DFT results

A (1 0 0)-oriented surface of tetragonal Ca2Au2Pb [P4/mbm, No. 127] (film 4.0 angstroms in thickness) was studied in DFT-LDA (remark: doubtful: it includes the strain energy of another functional's geometry), where its E_surf equals 1.0 J/m^2.
Within DFT (PBEsol), a (1 1 0)-oriented surface of L10 NiZn (film 5.7 angstroms in thickness) is found to have an E_surf of 1.9 J/m^2.
A (11-20)-oriented surface of trigonal Cd2HgSeTe2 [P3m1, No. 156] (film 4.5 angstroms in thickness) was studied in DFT (PBEsol), where its electron affinity equals 3.6 eV.
Within DFT (PBE), a (0 0 1)-oriented surface of FeSi-type manganese monosilicide (film 4.5 angstroms in thickness) is found to have a DOS within ~0.2 eV of EF of 0.634 states/eV per atom, a spin polarization near EF of -19.40 % and a largest local magnetic moment (spin contribution) of 2.740 μB.
Within MACE-MPA-0 (machine-learned potential), orthorhombic RbTl3Ga4Se4Te4 [C222, No. 21] is found to have a volume per atom of 31 Å³/atom.
Within DFT (PBE), the (001) surface of TiGeSi [C2/c] (8.6 Å film) is found to have a workfunction of 3.9 eV.
The (100) surface of Cd2Sn3O8 [C2/m] (10.6 Å film) was studied in DFT (PBE), where its calculated band gap equals 1.5 eV.
Within r2SCAN meta-GGA, a 2D sheet of orthorhombic NiGaS2Br2 [Pmm2, No. 25] (1-layer) (remark: doubtful) is found to have a DOS within ~0.2 eV of EF of 0.342 states/eV per atom and a largest local magnetic moment (spin contribution) of 0.166 μB.
Experimentally, BaTiO3 (Amm2) has a = 3.99, b = 5.669, c = 5.682 Å (diffraction, on the paper's own axes). Experimentally, BaTiO3 (perovskite, P4mm) has a density of 6 g/cm³ (approximate). orthorhombic barium titanate [Amm2, No. 38] was studied in DFT (PBE), where its a-axis length equals 3.971 Å, its b lattice parameter equals 5.782 Å, its unit cell dimension c equals 5.833 Å, its density ρ equals 5.781 g/cm³, its mean nearest-neighbour distance equals 2.062 Å and its mean Ba–neighbor distance (12 nearest neighbors) equals 2.876 Å.
In the lab, InAs (F-43m) shows an ionisation energy of 5.42 eV. The (10-10) surface of wurtzite InAs [P63mc] (7.5 Å film) was studied in DFT (PBEsol), where its ionization potential (IP) equals 4.9 eV.
A (0001)-oriented surface of rhombohedral InGaO3 [R-3, No. 148] (film 18.8 angstroms in thickness) was studied in HSE06@PBE, where its ionization potential (IP) equals 7.5 eV.
Within rev-vdW-DF2, a 2D sheet of monoclinic SnGeSe2 [P2_1/m, No. 11] (1-layer) (remark: doubtful) is found to have an energy of cleavage of 0.5 J/m^2.